DFT results

BaZrO3 (I4/mcm) by PET-MAD-S 1.6 (machine-learned potential) -> average volume per atom 14.8 Å³ per atom [observed: BaZrO3 (Pm-3m): volume 14.73 Å³/atom (diffraction)]
Y4CdAuZn2 (No. 25) by vdW-DF-C09 -> average volume per atom 22.3 Å³ per atom
Hf2Mn3Fe (R-3m) by r2SCAN meta-GGA -> average volume per atom 14.3 Å³ per atom
In5AlP4As2 (P3m1) by r2SCAN meta-GGA -> average volume per atom 25.7 Å³ per atom
VCrIr6 (P4/mmm) by DFT-LDA -> average volume per atom 13.3 Å³ per atom
WNi5Al4 (P4/mmm) by r2SCAN meta-GGA -> average volume per atom 12.0 Å³ per atom
LiMnSbO (Pmma) by r2SCAN meta-GGA -> average volume per atom 16.6 Å³ per atom
TlPtPO6 (P312) by DFT (PBEsol) -> average volume per atom 11.0 Å³ per atom